{"compound": "In3GaAlP5", "space_group": "Imm2", "system": "[100], [010] shear strain component = +1.8%", "method": "SevenNet-0 (machine-learned potential)", "strain-induced change in total energy [meV per atom]": 0.597, "shear stress component [GPa]": 0.441}
{"compound": "w-boron nitride", "space_group": "P63mc", "system": "-1.5% [0001] uniaxial strain", "experiment": "unstrained BN (zincblende, F-43m): electronic permittivity = 4.5", "method": "LDA", "min. optical phonon freq. at Γ (imag. as negative) [cm⁻¹]": 476.8, "orientationally averaged electronic relative permittivity εr,∞": 4.560}
{"compound": "GeZrN2", "space_group": "P4/mmm", "method": "revTPSS", "near-Fermi-level density of states (DOS, window half-width ≈ 0.2 eV) [states/eV per atom]": 0.392, "⟨vF⟩ [10⁵ m/s]": 7.064}
{"compound": "PbFe2O4", "space_group": "Cc", "system": "[010], [001] shear strain component = +1.5%", "method": "LDA", "maximum local spin moment [Bohr magnetons]": 3.695}
{"compound": "L12 Pd3Au", "space_group": "Pm-3m", "system": "ε_biax = +1% in the (110) plane", "method": "PBE", "calculated density [g/cc]": 13.31, "mean NN distance [Å]": 2.798, "shortest Pd–neighbor distance in the first coordination shell [Å]": 2.798, "distance from palladium to the furthest atom in its first coordination sphere [Å]": 2.853, "(110) out-of-plane strain [%]": -0.962}
{"compound": "CdZnSSe", "space_group": "P3m1", "system": "-1% biaxial strain in the (0001) plane", "method": "PBEsol", "effective mass of electrons [m₀]": 0.08}
{"compound": "Ca2CoOsO6", "space_group": "P21/c", "method": "PBE+U", "formation energy from the elements [eV atom⁻¹]": -2.29}
{"compound": "CdSc2SnO6", "space_group": "P-6m2", "system": "constrained to the CdIn2SnO6 lattice", "method": "rev-vdW-DF2", "calculated band-gap energy [eV]": 0.00}
{"compound": "Cu2GaInO4", "space_group": "P-3m1", "method": "PBEsol", "formation energy from the elements [eV atom⁻¹]": -1.25}
{"compound": "Cd2ZnS2Se", "space_group": "Imm2", "system": "-3.6% [010] uniaxial strain", "method": "PW91", "calculated band-gap energy [eV]": 1.07}
{"compound": "GaTaCGe", "space_group": "P3m1", "system": "+2% biaxial strain in the (0001) plane", "method": "PBE", "average volume per atom [Å3/atom]": 17.9}
{"compound": "MgZrRuIn", "space_group": "P4mm", "method": "PET-MAD-S 1.6 (machine-learned potential)", "Hill-averaged shear modulus GH [GPa]": 46.17, "Hill-averaged Young's modulus [GPa]": 116.8, "elastic stiffness c11 [GPa]": 161.7, "elastic stiffness c12 [GPa]": 55.48, "elastic stiffness c13 [GPa]": 64.64, "elastic stiffness c33 [GPa]": 85.24}
{"compound": "NbVP2", "space_group": "Imm2", "system": "-4.5% biaxial strain in the (001) plane", "method": "SevenNet-0 (machine-learned potential)", "strain-induced change in total energy [meV per atom]": 50.34, "avg. in-plane stress (+ = tension) [GPa]": -11.60}
{"compound": "TaWMoP3", "space_group": "P3m1", "method": "PET-OMAD-S (machine-learned potential)", "formation energy from the elements [eV atom⁻¹]": -0.75}
{"compound": "Pt4Ni2Ge3", "space_group": "Amm2", "system": "+1% [001] uniaxial strain", "method": "PET-OMat-S (machine-learned potential)", "remark": "doubtful: it relaxed to a cell whose proportions differ from the given one's by over 8%", "average volume per atom [Å3/atom]": 15.0}
{"compound": "gamma-gallium monoselenide", "method": "rev-vdW-DF2", "min. optical phonon freq. at Γ (imag. as negative) [cm⁻¹]": 53.50}
{"compound": "In2O", "space_group": "Pn-3m", "method": "PBE", "near-Fermi-level density of states (DOS, window half-width ≈ 0.2 eV) [states/eV per atom]": 0.510}
{"compound": "Mg2CdZnO4", "space_group": "P3m1", "system": "ε_biax = +2% in the (11-20) plane", "method": "PBEsol", "average volume per atom [Å3/atom]": 13.1}
{"compound": "LaAl2", "space_group": "P6/mmm", "method": "r2SCAN", "min. optical phonon freq. at Γ (imag. as negative) [cm⁻¹]": 150.3}
{"compound": "CuAsO2", "space_group": "P4mm", "method": "PBE", "near-Fermi-level density of states (DOS, window half-width ≈ 0.2 eV) [states/eV per atom]": 0.276, "⟨vF⟩ [10⁵ m/s]": 5.835}
{"compound": "B2 LuAu", "space_group": "Pm-3m", "system": "-3% biaxial strain in the (111) plane", "experiment": "unstrained LuAu (Pm-3m): volume = 21.35 Å³/atom (diffraction)", "method": "PBE", "average volume per atom [Å3/atom]": 21.5}
{"compound": "MnFePtNi", "space_group": "Pmmm", "system": "+3% biaxial strain in the (010) plane", "method": "WC", "remark": "not the ground state", "magnetic moment per atom [μB per atom]": 1.38}
{"compound": "NaCoO2", "space_group": "P-3m1", "method": "PBE", "calculated density [g/cc]": 4.797, "mean NN distance [Å]": 2.062, "length of lattice vector a [Å]": 2.905, "unit-cell edge length c [Å]": 5.396, "shortest interatomic distance involving Co [Å]": 1.955}
{"compound": "WReO6", "space_group": "P4/mmm", "method": "PET-MAD-S 1.6 (machine-learned potential)", "remark": "without LO-TO splitting", "highest-frequency Γ mode without LO–TO splitting [cm⁻¹]": 896}
{"compound": "ordered InAs0.5Sb0.5", "space_group": "P3m1", "system": "at 3 gigapascals", "method": "PBEsol", "remark": "without LO-TO splitting", "highest-frequency Γ mode without LO–TO splitting [cm⁻¹]": 220}
{"compound": "MnP-type nickel monosilicide", "experiment": "volume = 12.09 Å³/atom (diffraction)", "method": "LDA", "average volume per atom [Å3/atom]": 11.6}
{"compound": "AgCo2", "space_group": "P-3m1", "method": "PBEsol", "remark": "doubtful: it includes the strain energy of another functional's geometry", "formation energy from the elements [eV atom⁻¹]": 0.30}
{"compound": "Mo3FeN4", "space_group": "P2/m", "system": "+3% [010] uniaxial strain", "method": "PBEsol", "near-Fermi-level density of states (DOS, window half-width ≈ 0.2 eV) [states/eV per atom]": 0.594, "spin polarization ratio near the Fermi energy [%]": 1.53, "maximum local spin moment [Bohr magnetons]": 2.512}
{"compound": "lead monoselenide", "system": "two-dimensional structure, ΔL/L0 = +1% along the in-plane direction orthogonal to a shortest lattice vector, other dimensions clamped", "method": "r2SCAN", "ionisation energy [eV]": 4.65}
{"compound": "zirconium oxide", "space_group": "Pca21", "system": "ε_biax = +1% in the (001) plane, all other strains zero", "experiment": "unstrained ZrO2 (phase not stated): band gap = 5.8 eV (indirect)", "method": "HSE06@PBE", "calculated band-gap energy [eV]": 5.87}
{"compound": "lithium magnesium germanate", "space_group": "C2/m", "method": "PBEsol+D3(BJ)", "remark": "doubtful", "harmonic mean of the directional hole effective masses [m₀]": 1.185}
{"compound": "Fe3Pt4Ni5", "space_group": "Amm2", "system": "ε_biax = +3% in the (010) plane", "method": "EAM (force field)", "average volume per atom [Å3/atom]": 12.4}